Calculated properties

Q: What does LAK give for VNb₂CN₂ (I4/mmm)?
A: The DOS within ~0.2 eV of E_F is 0.481 states/eV per atom.

Q: What does r2SCAN+D3(BJ)-ATM give for KSbO₂ (C2/c)?
A: The mean high-frequency relative permittivity is 3.541 and the long-wavelength refractive index n_∞ averaged over polarisation directions is 1.882.

Q: What does HSE06 give for YAgSn₂S₄ (P2/m) (-2% uniaxial strain along [001])?
A: The calculated bandgap energy is 0.97 eV.

Task: estimate the LDA result for Cr₂Mn (Cmcm).
Answer: DOS within ~0.2 eV of E_F 1.296 states/eV per atom

Q: What does r²SCAN give for beta-Ga₂Se₃ (Cc) (+4.5% biaxial strain in the (010) plane) (remark: without LO-TO splitting)?
A: The highest phonon wavenumber at q = 0 (without LO–TO splitting) is 274 1/cm.

Task: estimate the HSE06 result for RbLi2SbBr6 (R-3) (+1.6% biaxial strain in the (0001) plane).
Answer: cell length a 7.073 Å, c 24.70 Å, density 3.261 g/cc, average nearest-neighbour interatomic distance 2.818 Å, minimum first-shell distance around Li 2.733 Å and maximum first-shell bond length around lithium 2.877 Å

Q: What does HSE06+D3(BJ) give for CeNI (P4/nmm)?
A: The wavenumber of the lowest-lying optical phonon at the Brillouin zone centre (negative if imaginary) is 69.56 1/cm.

Task: estimate the MS0 result for half-Heusler ZrIrAs.
Answer: calculated direct band gap 0.408 eV

Task: estimate the HSE06+D3(BJ) result for AgGeSeS₂ (C2/m) (+3% biaxial strain in the (001) plane, other dimensions held).
Answer: DOS within ~0.2 eV of E_F 0.428 states/eV per atom, total energy per atom referenced to zero strain 10.25 meV per atom and average in-plane stress (tensile positive) 2.310 GPa

Task: estimate the GGA-PBEsol result for La₂PtAu (Amm2).
Answer: Poisson's ratio (Voigt–Reuss–Hill average) 0.402, polycrystalline longitudinal elastic wave velocity v_l 3.135 km s⁻¹, isotropic aggregate V_S 1.268 km s⁻¹ and θ_D^el 145.3 K

Q: What does HSE06 give for ZrRh₂Ni (P4/mmm)?
A: The formation energy is -0.73 eV per atom.

Q: What does GGA-PBEsol give for GaSbSSe₃ (P1)?
A: The incompressibility is 16 GPa.

Q: What does HSE06 give for Ga4PAs2Sb (I-4) (-1% uniaxial strain along [110])?
A: The average strain perpendicular to the loading direction is 0.220 %.

Task: estimate the optB88-vdW result for HfTi2InC (P4/mmm).
Answer: wavenumber of the lowest-lying optical phonon at the Brillouin zone centre (negative if imaginary) 113.2 1/cm

Task: estimate the r2SCAN+rVV10 result for Mn₂Ge (P6₃/mmc).
Answer: volume per atom 13.6 Å^3/atom

Q: What does r²SCAN give for Fe7NiN2 (I4/mmm) (remark: doubtful: two programs disagree under PBEsol)?
A: The volume per atom is 10.8 Å^3/atom.

Q: What does BLYP+D3(BJ) give for ZnCdSSe (Cm) (+0.5% biaxial strain in the (001) plane)?
A: The volume per atom is 24.3 Å^3/atom.

Task: estimate the GGA-PBEsol result for Li₂InBiTe₄ (P2/m).
Answer: G_VRH 20.75 GPa, Hill-averaged Young's modulus 51.77 GPa, Poisson's ratio (Voigt–Reuss–Hill average) 0.248, polycrystalline longitudinal elastic wave velocity v_l 3.099 km s⁻¹, isotropic aggregate V_S 1.794 km s⁻¹ and θ_D^el 196.9 K

Task: estimate the mBJ result for rhombohedral BiFeO₃ (R3c).
Answer: maximum local spin moment 4.003 Bohr magnetons
As measured, it has an ordered moment of 4.11 μB (rhombohedrally distorted perovskite, single crystal, for Fe).

Task: estimate the HSE06 result for α-FeSi₂ (-1% uniaxial strain along [001]) (remark: without LO-TO splitting).
Answer: highest phonon wavenumber at q = 0 (without LO–TO splitting) 600 1/cm

Task: estimate the r²SCAN result for Ca2Pt3Sb (R-3m).
Answer: intrinsic resistivity at 300 K 13.7 uOhm cm

Q: What does HSE06 give for Zr₆WPt (I4/mmm) (-1.6% uniaxial strain along [110])?
A: The wavenumber of the lowest-lying optical phonon at the Brillouin zone centre (negative if imaginary) is 103.9 1/cm.

Q: What does HSE06 give for C38-type MnAlGe (+1% biaxial strain in the (110) plane)?
A: The DOS within ~0.2 eV of E_F is 0.257 states/eV per atom, the spin polarization around the Fermi energy is -7.84 % and the maximum local spin moment is 3.878 Bohr magnetons.
In the lab, unstrained MnAlGe (Cu2Sb type, P4/nmm) shows an ordered moment of 1.7 μB (for Mn, M(I) site).

Q: What does GGA-PBEsol give for CsRbNa₂Ti₂O₆ (Amm2) (+1.2% uniaxial strain along [100])?
A: The wavenumber of the lowest-lying optical phonon at the Brillouin zone centre (negative if imaginary) is 31.24 1/cm, the mean high-frequency relative permittivity is 3.556 and the long-wavelength refractive index n_∞ averaged over polarisation directions is 1.886.

Q: What does optPBE-vdW give for RuPt2Au (P4/mmm)?
A: The formation energy is 0.04 eV per atom.

Q: What does HSE12s give for In₇Sn₂ (P3̄1m) (+1.6% biaxial strain in the (11-20) plane, other dimensions held)?
A: The calculated bandgap energy is 0.00 eV.

Task: estimate the r²SCAN result for rhombohedral BiAlO₃.
Answer: incompressibility 139 GPa

Q: What does HSE06 give for Pb2SSe (I41/amd)?
A: The cell length a is 6.075 Å, the c is 12.14 Å, the density is 7.790 g/cc, the average nearest-neighbour interatomic distance is 2.980 Å, the minimum first-shell distance around S is 2.960 Å and the maximum first-shell bond length around sulfur is 3.039 Å.

Task: estimate the HSE06 result for ordered MoGe₀.₅Si₁.₅ (Amm2).
Answer: DOS within ~0.2 eV of E_F 0.054 states/eV per atom

Task: estimate the HSE06 result for Ga3AlN3P (R3m) (+2% biaxial strain in the (0001) plane).
Answer: calculated bandgap energy 0.98 eV

Task: estimate the HSE06 result for Pd₃Cu₂Ag (P3̄m1).
Answer: incompressibility 138 GPa

Task: estimate the HISS result for NaH₃N₃C₃O₃Cl (R3m) (-1.5% biaxial strain in the (0001) plane).
Answer: calculated direct band gap 7.270 eV